Calculated properties

Q: What does r2SCAN+rVV10 give for tetragonal Ba$_2$CuWO$_6$ (No. 139)?
A: The total magnetic moment per atom is 0.00 Bohr magnetons per atom.

Task: estimate the r2SCAN+U result for rhombohedral BaFeO$_3$ (No. 166) (remark: the magnetic order is undecided).
Answer: total magnetic moment per atom 0.00 Bohr magnetons per atom
Experiment gives BaFeO3 (cubic perovskite, Pm-3m) a saturation moment per atom of 0.7 μB (powder, in a saturating field, magnetisation).

Task: estimate the r2SCAN+U result for hexagonal NaBa$_2$Fe$_3$O$_9$ (No. 194).
Answer: total magnetic moment per atom 0.00 Bohr magnetons per atom

Q: What does DFT (r2SCAN) give for Fe11Co3Ir2 (P4/mmm)?
A: The total magnetic moment per atom is 2.37 Bohr magnetons per atom.